Simulation summary

Compound  Method  Bare Drude plasma energy [eV]  Smallest eigenvalue of the unscreened plasma frequency tensor [eV]  Lowest-energy plasmon [eV]  Localised surface plasmon Q factor (−ε1/ε2) for 633 nm light  Solar absorptivity of the opaque material [%]  Visible light transmittance of a 10 nm film [%]  lab value
epsilon-niobium mononitride  DFT (r2SCAN)  5.50  5.32  16.03  0.98  24  21  NbN (Fm-3m): plasma energy = 7.17 eV (film, 295 K, Drude-Lorentz fit to published optical spectra)